Crystal, Symmetry, Case, experiment, Functional, Remark, Result
Ge3SSeTe, Cm, "(010) surface, 6.0 Å film", -, HSE, -, calculated band gap 1.31 eV
In2PAs, R3m, "(11-20) surface, 6.4 Å film", -, LDA, -, CBM depth below vacuum 4.63 eV
Pb2Ni3S2, "R-3m, rhombohedral", "cadmium at the lead position (Cd_Pb) (8-fold site), 1 out of 8", -, PET-MAD-S 1.6 (machine-learned potential), -, ΔE_sub -0.03 eV
Hf3C2N, "I4/mmm, tetragonal", "neutral carbon antisite on the nitrogen site (C_N), 30 atoms per supercell", -, optB88-vdW, -, electronic density of states near the Fermi level (within about 0.4 eV) 0.181 states/eV per atom
Ni3Cu3Sn2, P-6m2, -, -, r²SCAN, doubtful: it includes the strain energy of another functional's geometry, ΔEf -0.06 eV per atom
ordered Hf0.5Zr0.5O2, "P21/m, monoclinic", "(010)-oriented surface, 3.6 Å slab", -, GGA-PBEsol, -, valence band maximum below the vacuum level 6.14 eV
hexagonal GeO2, -, "(0001)-oriented surface, 7.6 Å slab", "bulk GeO2 (hexagonal, quartz type, P3121): band gap 6.6 eV", PBE+D3, -, calculated Eg (direct) 2.458 eV
ordered W0.5Mo0.5Si2, "Cmmm, orthorhombic", -, -, GGA-PBEsol, -, "isotropic shear modulus μ (Hill approximation) 195.3 GPa; modulus of elasticity (Hill average) 455.2 GPa; VRH Poisson's ratio 0.165; speed of sound (longitudinal, polycrystalline) 7.735 km s⁻¹; S-wave velocity of the polycrystalline material 4.899 km s⁻¹; Debye temperature derived from elastic moduli 676.6 K"
A15 V3Si, -, "hafnium at the vanadium position (Hf_V), 1 out of 24", -, r²SCAN, -, "lattice parameter along the a axis 4.714 Å; doped-site bond distance d_avg, averaged over the 14 nearest neighbours 2.803 Å; atomic volume change ΔΩ/Ω0 2.056 %"
CuCaP, "P63/mmc, hexagonal", "(11-20)-oriented surface, 6.0 Å slab", -, r²SCAN, -, CBM depth below vacuum 3.42 eV
CdLiPO4, "C2, monoclinic", "thallium at the cadmium position (Tl_Cd), +1.6% biaxial strain in the (110) plane, 1/5 doping", -, GGA-PBEsol, -, net μ_spin per cell 1 μB; maximum local spin moment 0.328 μB
InN, -, "(110) film, thickness: approx. 8 Å", -, HSE03, -, calculated band gap 0.00 eV
WCSe, "Pmn21, orthorhombic", -, -, PBE+D3(BJ), -, ΔEf 0.46 eV per atom
ordered GaTe0.5Se0.5, "P63mc, hexagonal", "sheet, layer count 1", -, revTPSS, -, hole effective mass (harmonic mean over directions) 0.194 m_e
BiTeCl, "P63mc, hexagonal", "sheet, 2 layers thick", "bulk BiTeCl (polar hexagonal layered, P63mc): band gap 0.7 eV (optical spectroscopy)", r²SCAN+D3(BJ), -, calculated band gap 1.27 eV
Bi2Te2Se, R3m, -, -, RPBE+D3, -, V/N 33.1 Å3/atom
VTiSi4, "F222, orthorhombic", "(110)-oriented surface, 8.1 Å slab", -, AM05, -, work function 3.92 eV
ordered In0.5Ga0.5As, "P3m1, trigonal", "neutral interstitial arsenic (As_i), 36 atoms per supercell", -, LDA, -, calculated HOMO-LUMO gap 0.000 eV
SnZr2HfO8, "P-42m, tetragonal", -, -, HSE06@PBE, -, calculated band gap 5.61 eV
SnLiNa2, "P63/mmc, hexagonal", -, -, LDA, without LO-TO splitting, highest optical phonon frequency at Γ 315 cm^-1
SnCu3, "P63/mmc, hexagonal", "(0001)-oriented surface, 4.3 Å slab", -, BLYP, -, work function 3.95 eV
ThMnSe3, Cmcm, "P substituting for Se (5-fold site), 5.56% P", -, GGA-PBEsol, not the ground state, "lattice parameter along the a axis 3.982 Å; length of lattice vector b 12.02 Å; lattice parameter c 9.230 Å; doped-site bond distance d_avg, averaged over the 5 nearest neighbours 2.725 Å; atomic volume change ΔΩ/Ω0 -2.743 %"
TaYO4, "P21, monoclinic", "(001)-oriented surface, 10.6 Å slab", -, GGA-PBEsol, -, E_surf 1.85 J/m²
ordered Cd0.25Hg0.25Zn0.5S, "P3m1, trigonal", "neutral zinc-site vacancy (V_Zn) (site 1 of 2), 32-atom supercell at +2.4% (0001) epitaxial strain", -, GGA-PBEsol, -, average outward movement of the atoms coordinating the defect site 0.013 Å; maximum change in position of a host atom 0.247 Å
In3AsSb2, Imm2, "(010) surface, 6.9 Å film", -, PBE0+D3(BJ), -, calculated Eg (direct) 1.858 eV
Ca2AgSi, -, "(010) film, about 8 Å thick (on the ordered crystal's own axes), with Cd for the outermost Ag", -, GGA-PBE, -, electronic density of states near the Fermi level (within about 0.2 eV) 0.613 states/eV per atom
ordered Cd0.25Zn0.75O, "P-4m2, tetragonal", "neutral interstitial zinc (Zn_i), 32 atoms per supercell", -, GGA-PBE, -, calculated HOMO-LUMO gap 0.000 eV
ordered In0.8Ga0.2P, "Imm2, orthorhombic", -, -, GGA-PBEsol, -, hole effective mass (harmonic mean over directions) 0.133 m_e; isotropic shear modulus μ (Hill approximation) 35.36 GPa; modulus of elasticity (Hill average) 90.78 GPa; VRH Poisson's ratio 0.284; Vickers hardness (empirical model) 5.339 GPa
zinc-blende SiGe, F-43m, "(110) surface, 7.9 Å film, hydrogen-capped", -, GGA-PBE, -, film thickness t between the outermost non-hydrogen atom centers 5.883 Å; smallest separation between two non-hydrogen atoms 2.410 Å
NbMo3S8, P-6m2, -, -, GGA-PBE, doubtful, electronic density of states near the Fermi level (within about 0.4 eV) 0.185 states/eV per atom
InI, "Cmcm, orthorhombic", "sulfur at the iodine position (S_I), 1 out of 12", -, rev-vdW-DF2, -, calculated largest eigenvalue gap in the neighborhood of the Fermi level 0.831 eV; calculated HOMO-LUMO gap 0.000 eV
InGaTe2, R-3m, -, -, MS2, doubtful, electronic density of states near the Fermi level (within about 0.4 eV) 0.364 states/eV per atom